First-principles data

r²SCAN gives Al<sub>2</sub>B<sub>3</sub>N<sub>3</sub>P<sub>2</sub> (space group Cm, #8) (under an applied pressure of 10 GPa) an a-axis lattice constant of 9.611 Å, a length of lattice vector b of 3.016 Å, a unit cell dimension c of 7.438 Å, a ρ<sub>calc</sub> of 3.278 g/cc, a mean distance to the closest neighbouring atom of 1.691 Å and a shortest Al nearest-neighbour distance of 1.850 Å. In the lab, Nb3Sb (Pm-3n) shows a volume of 18.19 Å³/atom (diffraction). PET-OMat-S (machine-learned potential) predicts that the niobium antimonide Nb<sub>3</sub>Sb (space group Pm-3n, #223) has a cell volume per atom of 19 Å³ per atom. GW (G0W0 from PBE) gives HfPtS2Se2 (space group Pm) (+2.25% shear strain between [010] and [100]) a theoretical lowest direct bandgap of 1.391 eV. GGA-PBEsol gives SnGe<sub>2</sub>O<sub>6</sub> (space group C2/c, #15) (+1% biaxial strain parallel to (001)) a maximum first-shell bond length around tin of 2.160 Å and a strain along the (001) plane normal of -0.515 %. optB88-vdW gives MnP-type PdGe (space group Pnma) (+2% biaxial strain in the (010) plane, other dimensions held) an electronic density of states near the Fermi level (within about 0.2 eV) of 0.312 states/eV per atom. PBE+D3(BJ) gives ordered TiSe<sub>1.5</sub>Te<sub>0.5</sub> (space group P3m1, #156) (+1% biaxial strain parallel to (0001)) an a-axis lattice constant of 3.527 Å, a unit cell dimension c of 12.56 Å, a ρ<sub>calc</sub> of 5.647 g/cc, a mean distance to the closest neighbouring atom of 2.600 Å, a shortest Ti nearest-neighbour distance of 2.527 Å and a maximum first-shell bond length around titanium of 2.797 Å. GGA-PBEsol gives ordered Ga<sub>0.625</sub>Al<sub>0.375</sub>N (space group P3m1, #156) (uniaxial strain ∥ [1-100]: +0.5%) a hole eff. mass (directional harmonic avg.) of 0.680 mₑ, a strain energy of 0.239 meV atom⁻¹ and a uniaxial stress (tension positive) of 1.498 GPa. GGA-PBEsol gives HfWO5 (space group I4mm) a cell volume per atom of 19 Å³ per atom. r²SCAN gives a 2D sheet of ScSbSe<sub>3</sub> (remark: doubtful) an electron affinity (EA) of 3.8 eV. PBE0@PBE gives the barium strontium zirconium oxide BaSrZr<sub>2</sub>O<sub>6</sub> (space group Fm-3m, #225) a theoretical bandgap of 5.9 eV. In experiments on Ni3Sn (Fm-3m), a = 5.98 Å (Fe3Al type (D0_3)). GGA-PBE predicts that the Ni-Sn compound Ni<sub>3</sub>Sn (space group Fm-3m, #225) has an a-axis lattice constant of 5.937 Å, a ρ<sub>calc</sub> of 9.355 g/cc and a mean distance to the closest neighbouring atom of 2.571 Å. GGA-PBEsol predicts that Ga<sub>2</sub>InSbAs<sub>2</sub> (space group P3m1, #156) has a cell volume per atom of 27 Å³ per atom. r²SCAN predicts that the Fe-Mn-Pt-Ni compound Fe<sub>2</sub>MnPt<sub>3</sub>Ni<sub>2</sub> (space group Cmmm, #65) has a magnetic moment of 1.6 μB per atom. MACE-MPA-0 (machine-learned potential) predicts that the magnesium cadmium telluride MgCd<sub>2</sub>Te<sub>3</sub> (space group P3m1, #156) (uniaxial strain ∥ [11-20]: +2.4%) has a cell volume per atom of 36 Å³ per atom. PBE+U predicts that the barium zirconium titanium oxide Ba<sub>2</sub>ZrTiO<sub>6</sub> (space group Amm2, #38) (applied [010]–[100] shear of +3.38%) has a theoretical lowest direct bandgap of 3.194 eV. r²SCAN+D4 predicts that the silver gold oxide AgAuO (space group Cmme, #67) has a cell volume per atom of 17 Å³ per atom. GGA-PBE gives the Ir-In compound IrIn<sub>2</sub> (space group Fddd, #70) ((010) biaxial strain, ε<sub>∥</sub> = +1.6%, ε<sub>⊥</sub> = 0) a mean distance to the closest neighbouring atom of 2.796 Å, a shortest Ir nearest-neighbour distance of 2.757 Å and a maximum first-shell bond length around iridium of 2.904 Å. As measured, Si3N4 (amorphous) has a band gap of 5.0 eV (approximate value). GGA-PBEsol predicts that willemite-II Si<sub>3</sub>N<sub>4</sub> (space group I-43d, #220) has a theoretical bandgap of 4.0 eV. GGA-PBEsol predicts that the platinum palladium nickel silicide PtPd<sub>3</sub>Ni<sub>2</sub>Si<sub>3</sub> (space group Amm2, #38) (uniaxial strain ∥ [100]: +2%) has an electronic density of states near the Fermi level (within about 0.2 eV) of 0.227 states/eV per atom, a strain energy of 1.341 meV atom⁻¹ and a uniaxial stress (tension positive) of 1.813 GPa. GGA-PBE gives Al<sub>3</sub>As<sub>2</sub>Sb (space group I-4m2, #119) a lowest ω<sub>opt</sub>(Γ) (< 0 if imaginary) of 72.75 1/cm. GGA-PBE gives the sodium lithium sulfide Na<sub>5</sub>LiS<sub>6</sub> (space group Amm2, #38) (under an applied pressure of 0.5 GPa) a cell volume per atom of 22 Å³ per atom. LDA predicts that the Fe-Co-Ni compound FeCoNi (space group Imm2, #44) (uniaxial strain ∥ [010]: +1.5%) has an average v<sub>F</sub> of 2.136 10⁵ m/s, a largest local magnetic moment (spin contribution) of 2.113 Bohr magnetons, a strain energy of 0.444 meV atom⁻¹ and a uniaxial stress (tension positive) of 2.128 GPa. rev-vdW-DF2 predicts that Ge4SSeTe2 (space group Pm) has a formation energy of -0.2 eV per atom. GGA-PBEsol gives CsHClF (space group Ima2, #46) (-1.5% biaxial strain parallel to (010)) a cell volume per atom of 24 Å³ per atom. HSE06@PBE gives the indium gallium aluminum oxide InGa<sub>2</sub>AlO<sub>6</sub> (space group R3, #146) a theoretical bandgap of 4.6 eV. rev-vdW-DF2 predicts that C (space group Fmmm) (-1% uniaxial strain along [100]) has a strain energy of 2.895 meV atom⁻¹ and a uniaxial stress (tension positive) of -10.32 GPa. MACE-MPA-0 (machine-learned potential) gives Co3NiCu2 (space group Cm) a formation energy of 0.1 eV per atom. PBEsol+SOC predicts that a sheet of W2S3Se (remark: doubtful) has an electron affinity (EA) of 3.6 eV. GGA-PBEsol gives ordered W<sub>0.75</sub>Mo<sub>0.25</sub> (space group P2/m, #10) (uniaxial strain ∥ [100]: +0.75%) an a-axis lattice constant of 2.757 Å, a length of lattice vector b of 4.435 Å, a unit cell dimension c of 5.211 Å, a ρ<sub>calc</sub> of 17.14 g/cc, a mean distance to the closest neighbouring atom of 2.721 Å and a shortest W nearest-neighbour distance of 2.720 Å. MACE-MPA-0 (machine-learned potential) gives the hafnium tungsten titanium oxide HfWTi<sub>2</sub>O<sub>8</sub> (space group Cm, #8) (uniaxial strain ∥ [010]: +4.5%) a strain energy of 13.90 meV atom⁻¹ and a uniaxial stress (tension positive) of 7.215 GPa. r²SCAN predicts that ordered Zr<sub>0.25</sub>Ti<sub>0.75</sub>Si (space group Pm, #6) (under an applied pressure of 2 GPa) has a maximum first-shell bond length around titanium of 2.836 Å and a (V − V<sub>0</sub>)/V<sub>0</sub> of -1.279 %. LAK gives Ca<sub>3</sub>AsSb (space group Pmm2, #25) a formation energy of -1.0 eV per atom.